Calculated properties

Within PET-OMat-S (machine-learned potential), hexagonal LaNiSnH2 (P6_3/mmc, No. 194) is found to have a volume of 15 Å³/atom. Within EAM (force field), orthorhombic TaPt3 (Pmmn, No. 59) (-2% isotropic strain within the (001) plane) is found to have a volume of 16 Å³/atom. Experimentally, unstrained TaPt3 (Pmmn) has a volume of 15.39 Å³/atom (diffraction). hexagonal-diamond Ge (P63/mmc) was studied in SevenNet-l3i5 (machine-learned potential) (remark: without LO-TO splitting), where its highest zone-center phonon frequency equals 220 cm-1. As measured, it has a highest zone-centre phonon of 299 cm⁻¹ (4-layer polytype, powder, Raman). Within MACE-MPA-0 (machine-learned potential), orthorhombic ZrSiGe2S8 (Immm, No. 71) (remark: without LO-TO splitting) is found to have a highest zone-center phonon frequency of 370 cm-1. TiMo2SnS8 (C2/m) (+0.8% biaxial strain in the (001) plane) was studied in DFT-PBE, where its volume equals 21 Å³/atom. orthorhombic Fe2PdPtNi4 (Pmm2, No. 25) was studied in optB88-vdW, where its net magnetic moment equals 1.2 μB/atom. Si3Ge3N8 (Pm) (-2.25% biaxial strain in the (001) plane) was studied in PBE0@PBE, where its calculated band gap equals 5.7 eV. Within DFT-PBE, Li2SbOF5 (P31) (+1.6% biaxial strain in the (0001) plane) is found to have a calculated smallest direct gap of 2.593 eV. monoclinic Mn2PCl (Cm, No. 8) (+2.4% isotropic strain within the (001) plane) was studied in hybrid DFT (HSE06), where its calculated band gap equals 0.0 eV. Within DFT (LDA), rhombohedral scandium trichloride (R-3, No. 148) ((0001) biaxial strain, ε_∥ = +4.5%, ε_⊥ = 0) is found to have a hole mass (harmonic mean over directions) of 1.045 m_e, an energy relative to the unstrained cell of 13.46 meV/atom and a mean in-plane stress, positive in tension of 2.432 GPa. Within DFT-PBE, trigonal RbAg3O2 (P-3m1, No. 164) is found to have a lattice constant a of 5.782 Å, a lattice constant c of 5.378 Å, a density of 4.703 g/cm³ and a mean distance to the nearest neighbour of 2.343 Å. rhombohedral B2NP (R3m, No. 160) was studied in DFT-PBE, where its formation energy equals -0.3 eV/atom.